compound, symmetry, system, measured, functional, remark, result
Hf₂Zr₃NbN₆, P3m1, under +3.6% shear between [11̄00] and [0001], -, revPBE, -, DOS near EF (about ±0.4 eV) 0.281 states/eV per atom
Sn₂Te₃S, Cm, "+3% (010) biaxial strain, out-of-plane dimension fixed", -, LDA, -, DOS near EF (about ±0.4 eV) 0.453 states/eV per atom
Al₈C₃Sn₃, C2/m, at p = 2.5 GPa, -, r²SCAN, doubtful, DOS near EF (about ±0.4 eV) 0.228 states/eV per atom
Hf2Ta3WC6, Cm, +2% biaxial strain in the (001) plane, -, GGA-PBE, -, DOS near EF (about ±0.4 eV) 0.316 states/eV per atom; elastic strain energy 16.40 meV per atom; mean in-plane stress σ∥ (positive = tensile) 11.31 GPa
Ca₂RuO₄, Cmce, -, "Ca2RuO4 (S-Pbca (insulating)): ordered moment 1.3 μB (for Ru, neutron powder diffraction)", LDA, -, DOS near EF (about ±0.4 eV) 0.460 states/eV per atom; near-EF spin polarization -6.03 %; maximum spin magnetic moment on a single atom 0.587 Bohr magnetons
CrVS4, P2/m, -4.5% biaxial strain in the (001) plane, -, PBE+D3(BJ), doubtful, DOS near EF (about ±0.4 eV) 0.483 states/eV per atom; elastic strain energy 34.46 meV per atom
TlTe, I4/mcm, +2% biaxial strain in the (100) plane, -, GGA-PBEsol, doubtful, DOS near EF (about ±0.4 eV) 0.301 states/eV per atom
Si₂SbAsTe₅, P3m1, "P3m1-type order, 10% pairs of dissimilar atoms", -, r²SCAN, -, DOS near EF (about ±0.4 eV) 0.329 states/eV per atom
TiTa₂V₅C₄, P3m1, -, -, GGA-PBEsol, -, DOS near EF (about ±0.4 eV) 0.639 states/eV per atom
Ni₈GeSi₇, Pm, "biaxial ε∥ = -1.5%, (100) plane", -, r²SCAN, -, DOS near EF (about ±0.4 eV) 0.253 states/eV per atom; elastic strain energy 4.943 meV per atom; mean in-plane stress σ∥ (positive = tensile) -4.365 GPa
TiNb₃Ru₈Al₄, R3̄m, "biaxial ε∥ = -1.2%, (0001) plane", -, GGA-PBEsol, -, DOS near EF (about ±0.4 eV) 0.276 states/eV per atom; elastic strain energy 5.809 meV per atom; mean in-plane stress σ∥ (positive = tensile) -5.235 GPa
cubic ReO₃, -, -, -, revPBE, -, DOS near EF (about ±0.4 eV) 0.227 states/eV per atom